First-principles data

HfWZr2Si4 (Pmm2)
functional: DFT (LDA)
remark: doubtful: it includes the strain energy of another functional's geometry
formation energy: -0.42 eV atom⁻¹

SnSeTe (P3m1, no. 156)
functional: optB88-vdW
formation energy: -0.20 eV atom⁻¹

VNb$_{4}$TaC$_{3}$ (Cm, no. 8)
functional: DFT (r2SCAN)
formation energy: -0.61 eV atom⁻¹

NiFeLa$_{2}$O$_{6}$ (R$\bar{3}$, no. 148)
functional: DFT-PBEsol
remark: doubtful: the cells may be in different spin or electronic states, so their differences needn't come from the stated change
formation energy: -2.42 eV atom⁻¹

Ti2Fe2RhPtAl2 (P-4m2)
functional: DFT (r2SCAN)
remark: doubtful: it includes the strain energy of another functional's geometry
formation energy: -0.71 eV atom⁻¹

La4BiTe3 (Cmmm)
functional: r2SCAN+SOC
remark: doubtful: it includes the strain energy of another functional's geometry
formation energy: -1.71 eV atom⁻¹

MnTaC (P$\bar{6}$2m, no. 189)
functional: TM
formation energy: -0.35 eV atom⁻¹

Co2Nb3Ge4 (C2/m)
functional: DFT (LDA)
remark: doubtful: it includes the strain energy of another functional's geometry
formation energy: -0.31 eV atom⁻¹

Zn$_{6}$S$_{5}$Se (P31m, no. 157)
functional: PET-OMat-S (machine-learned potential)
formation energy: -0.80 eV atom⁻¹

Al$_{6}$Mn (Cmcm, no. 63)
functional: PET-OMat-S (machine-learned potential)
formation energy: -0.18 eV atom⁻¹
experiment: formation enthalpy -86.65 kJ/mol

La$_{4}$Ac$_{2}$O$_{8}$IBr (I4/mmm, no. 139)
functional: MACE-MPA-0+D3(BJ) (machine-learned potential)
formation energy: -3.41 eV atom⁻¹

Na$_{2}$BaGeSSe$_{3}$ (P1, no. 1)
functional: DFT (r2SCAN)
formation energy: -1.33 eV atom⁻¹

ScBr$_{2}$I (C2/m, no. 12)
functional: rev-vdW-DF2
formation energy: -1.88 eV atom⁻¹

InMgTiCl6 (P312)
functional: DFT-PBEsol
formation energy: -1.55 eV atom⁻¹

Ag$_{4}$CoY$_{5}$ (P4/mmm, no. 123)
functional: PET-OMat-S (machine-learned potential)
formation energy: -0.30 eV atom⁻¹

AlRu$_{2}$Lu$_{3}$ (P4/mmm, no. 123)
functional: mBEEF
remark: doubtful: it includes the strain energy of another functional's geometry
formation energy: -0.51 eV atom⁻¹

Rh$_{2}$ScLaTe$_{2}$ (P$\bar{4}$m2, no. 115)
functional: SCAN+rVV10
formation energy: -1.20 eV atom⁻¹

Sc4IrCoNi2 (R-3m)
functional: DFT-PBEsol
formation energy: -0.59 eV atom⁻¹

Ga$_{3}$B$_{3}$As$_{4}$Sb$_{2}$ (P3m1, no. 156)
functional: PET-OMAD-S (machine-learned potential)
formation energy: 0.07 eV atom⁻¹

BSc3N4 (Imm2)
functional: GAM
formation energy: -0.70 eV atom⁻¹

Hg$_{2}$Cd$_{2}$SeTe$_{3}$ (R$\bar{3}$m, no. 166)
functional: BEEF-vdW
remark: doubtful: it includes the strain energy of another functional's geometry
formation energy: -0.08 eV atom⁻¹

SnAl$_{2}$SrO$_{6}$ (P$\bar{3}$m1, no. 164)
functional: RPA@r2SCAN
formation energy: -2.65 eV atom⁻¹

SbInO$_{3}$ (Pnma, no. 62)
functional: DFT (r2SCAN)
formation energy: -1.56 eV atom⁻¹

Sb$_{6}$S$_{2}$Se$_{2}$Te$_{5}$ (C2/m, no. 12)
functional: r2SCAN+D3(BJ)
formation energy: -0.19 eV atom⁻¹